First-principles data

formula & space group & system & experimental value & theory & remark & result \\
\hline
tetragonal Fr2MoOCl5 & I4mm & Mo_i (q = 0), 36-site supercell & - & r2SCAN+rVV10 & doubtful: the moment doesn't fit the electron count, so bands are partly filled on this k-mesh & calculated widest band gap in the vicinity of the Fermi level 0.505 eV; calculated energy gap between occupied and unoccupied states 0.000 eV \\
hexagonal cesium cobalt trichloride & P63/mmc & - & ordered moment = 3.11 μB (for Co, extrapolated to 0 K, by neutron diffraction, on a single crystal) & WC & - & density of states N(E) averaged over approximately EF ± 0.4 eV 0.655 states/eV per atom; spin polarization around the Fermi energy -88.85 %; largest on-site spin moment 2.421 μ_B \\
cubic TiPdZn2 intermetallic & F-43m & (110) facet, 6.5 Å thick & - & r²SCAN & - & mean nearest-neighbour (NN) spacing 2.581 angstrom; film thickness measured between the outermost atomic centers 4.856 angstrom; minimum atomic pair distance r_min 2.543 angstrom \\
tetragonal NbW2Mo5 intermetallic & I4/mmm & Nb_W (q = 0), 32-site supercell & - & SCAN+rVV10 & - & density of states N(E) averaged over approximately EF ± 0.4 eV 0.455 states/eV per atom \\
monoclinic Sb6SSe3Te5 & Cm & - & - & HISS & - & calculated minimum direct band gap 0.587 eV; hole effective mass (harmonic mean over directions) 0.239 m_e \\
monoclinic ordered PtS1.5Se0.5 & P2/m & two-dimensional (2D) nanosheet, 2L & - & rMS-RPBEl & - & valence band maximum below the vacuum level 5.43 eV \\
cubic gold zinc germanide AuZnGe & F-43m & - & - & SOGGA11 & - & density of states N(E) averaged over approximately EF ± 0.4 eV 0.272 states/eV per atom \\
PdAu5In2 & Pbam & - & - & r²SCAN & - & density of states N(E) averaged over approximately EF ± 0.4 eV 0.340 states/eV per atom \\
tetragonal Ti3MnRh2 intermetallic & P4/mmm & Zr_Ti (14-fold site), substitution level 1/12 & - & HSE & - & density of states N(E) averaged over approximately EF ± 0.4 eV 0.488 states/eV per atom \\
rhombohedral iridium sulfide Ir3S8 & R-3 & Se_S (4-fold site), substitution level 1/24 & - & r²SCAN & - & a-axis lattice constant 8.036 angstrom; c 9.948 angstrom; mean dopant-site bond length (CN = 4) 2.420 angstrom; relative change in volume per atom 1.036 % \\
tetragonal MnPt4Ni5 intermetallic & P4/m & - & - & GGA-PBEsol & without LO-TO splitting & top zone-centre optical mode 255 cm⁻¹ \\
Ag8In & I4/mmm & (001) surface, 8.3 Å film & - & mBEEF & doubtful: it includes the strain energy of another functional's geometry & surface formation energy 0.77 J/m^2 \\